{"formula": "alpha-zirconium", "case": "Zr_i (q = 0), simulation box of 36 atoms", "xc": "PBEsol", "near-Fermi-level density of states (DOS, window half-width ≈ 0.4 eV) [states/eV per atom]": 1.092}
{"formula": "SnC2Si5", "sg": "Amm2, orthorhombic", "xc": "PBE", "remark": "doubtful: the average over energy may be far from the value at the Fermi level itself, and can even change the other way", "near-Fermi-level density of states (DOS, window half-width ≈ 0.4 eV) [states/eV per atom]": 0.218}
{"formula": "Si3C", "sg": "P3m1, trigonal", "case": "V_Si (q = 0) (site 1 of 9), simulation box of 36 atoms", "xc": "GFN1-xTB (tight binding)", "near-Fermi-level density of states (DOS, window half-width ≈ 0.4 eV) [states/eV per atom]": 0.204}
{"formula": "AgAl", "sg": "Pm, monoclinic", "case": "Zn_Ag (site 3 of 4), 25% Zn doping, +1.5% biaxial strain in the (001) plane", "xc": "r²SCAN+D4", "remark": "doubtful: the k-mesh, or the interpolation on it, may be too coarse", "near-Fermi-level density of states (DOS, window half-width ≈ 0.4 eV) [states/eV per atom]": 0.321}
{"formula": "HfZrC2", "sg": "R-3m, rhombohedral", "case": "B_C, 1 of 14 replaced", "xc": "PBE", "near-Fermi-level density of states (DOS, window half-width ≈ 0.4 eV) [states/eV per atom]": 0.176}
{"formula": "Zr2Co6Cu6P7", "sg": "Pm, monoclinic", "xc": "LDA", "near-Fermi-level density of states (DOS, window half-width ≈ 0.4 eV) [states/eV per atom]": 0.580, "spin polarisation in the vicinity of the Fermi level [%]": -0.88, "largest single-site spin moment (m_max) [Bohr magnetons]": 0.321}
{"formula": "molybdenum mononitride", "sg": "P63/mmc, hexagonal", "case": "Ti_Mo (site 1 of 2), (0001)-oriented, in-plane biaxial strain of -0.8%, 1 of 16 sites doped", "xc": "PBEsol", "near-Fermi-level density of states (DOS, window half-width ≈ 0.4 eV) [states/eV per atom]": 0.355}
{"formula": "Si3CGe2", "sg": "Cm, monoclinic", "xc": "revPBE", "near-Fermi-level density of states (DOS, window half-width ≈ 0.4 eV) [states/eV per atom]": 0.089}
{"formula": "Hf3Cu4Ge2", "sg": "P-62m, hexagonal", "case": "V_Hf (q = 0), simulation box of 27 atoms", "xc": "LDA", "near-Fermi-level density of states (DOS, window half-width ≈ 0.4 eV) [states/eV per atom]": 0.413}
{"formula": "Au3Cu3Sn2", "sg": "Amm2", "case": "neutral Sn vacancy (site 2 of 2), 32-atom cell", "xc": "PBEsol", "near-Fermi-level density of states (DOS, window half-width ≈ 0.4 eV) [states/eV per atom]": 0.292}
{"formula": "Ga2NP", "sg": "R3m, rhombohedral", "case": "Li_i (q = 0), simulation box of 28 atoms", "xc": "PBEsol", "near-Fermi-level density of states (DOS, window half-width ≈ 0.4 eV) [states/eV per atom]": 0.090}
{"formula": "chromium diantimonide", "sg": "Pnnm, orthorhombic", "xc": "LDA", "remark": "not the ground state", "near-Fermi-level density of states (DOS, window half-width ≈ 0.4 eV) [states/eV per atom]": 0.464, "spin polarisation in the vicinity of the Fermi level [%]": -6.08, "largest single-site spin moment (m_max) [Bohr magnetons]": 3.321, "lab value": "ordered moment = 1.94 μB (for Cr, by neutron diffraction)"}
{"formula": "TiTa3Nb2N6", "sg": "Pm, monoclinic", "case": "V_Ta (q = 0) (site 3 of 3), simulation box of 24 atoms", "xc": "PBEsol", "remark": "doubtful: the average over energy may be far from the value at the Fermi level itself, and can even change the other way", "near-Fermi-level density of states (DOS, window half-width ≈ 0.4 eV) [states/eV per atom]": 0.279}
{"formula": "Sc3Ta3Al2N2", "sg": "Amm2, orthorhombic", "xc": "RPBE", "near-Fermi-level density of states (DOS, window half-width ≈ 0.4 eV) [states/eV per atom]": 0.550}
{"formula": "Hf3NbN4", "sg": "Pm-3m, cubic", "case": "Se_N (next to 4 Hf and 2 Nb), 25% Se doping", "xc": "PBEsol", "near-Fermi-level density of states (DOS, window half-width ≈ 0.4 eV) [states/eV per atom]": 0.456}
{"formula": "Ni2Pt4Ge3", "sg": "Amm2", "xc": "PBE", "near-Fermi-level density of states (DOS, window half-width ≈ 0.4 eV) [states/eV per atom]": 0.332}